First-principles data

HSE06 run on Sb₂STe₂ [R3m] finished: calculated direct band gap = 0.666 eV
PBE0@PBE run on wurtzite Si₀.₅Ge₀.₅, (101̄0) surface, 3.4 Å film, hydrogen-capped finished: calculated direct band gap = 2.966 eV
SCAN run on NbNO [I4₁md] finished: calculated direct band gap = 1.800 eV [experiment: NbNO (P21/c): optical gap = 2.1 eV (at an unstated temperature, on a film)]
LDA run on β-Si₃N₄, (0001) surface, 5.8 Å film finished: calculated direct band gap = 2.318 eV [experiment: bulk Si3N4 (γ, spinel, Fd-3m): band gap = 5.05 eV (direct)]
PBE run on baddeleyite-type HfO₂, (010) surface, 7.7 Å film finished: calculated direct band gap = 2.039 eV [experiment: bulk HfO2 (monoclinic, P21/c): smallest direct gap = 5.61 eV (powder, 300 K, diffuse reflectance)]
PBE+D3(BJ) run on SnPtS₄ [P2/m] finished: calculated direct band gap = 1.061 eV
HSE06@PBE run on ordered W₀.₅Mo₀.₅Se₂ [Pmma] finished: calculated direct band gap = 1.511 eV [experiment: W0.5Mo0.5Se2 (alloy, P63/mmc): smallest direct gap = 1.56 eV (optical absorption at room temperature)]
HSE06 run on ordered K₀.₅Na₀.₅LiTe [Pmma] finished: calculated direct band gap = 2.821 eV
PBE+D3(BJ) run on SbGaSe₂Te [R3m], 2D sheet, 1 layer (remark: doubtful: the gap is so narrow that the bands may be crossed or inverted) finished: calculated direct band gap = 0.934 eV
GLLB-SC run on γ-GaSe [R3m], sheet, 1 layer finished: calculated direct band gap = 3.396 eV [experiment: GaSe (R3m): band gap = 3.5 eV (film, doped, 1 layer, 77 K, Scanning tunnelling spectroscopy)]
PBEsol run on hexagonal diamond Si, (112̄0) surface, 5.7 Å film, hydrogen-capped finished: calculated direct band gap = 2.269 eV [experiment: bulk Si (Fd-3m): smallest direct gap = 3.5 eV (single crystal, approximate)]
PBE+D3 run on ordered Cd₀.₅Hg₀.₅Te [P3m1], (112̄0) surface, 11.5 Å film finished: calculated direct band gap = 0.959 eV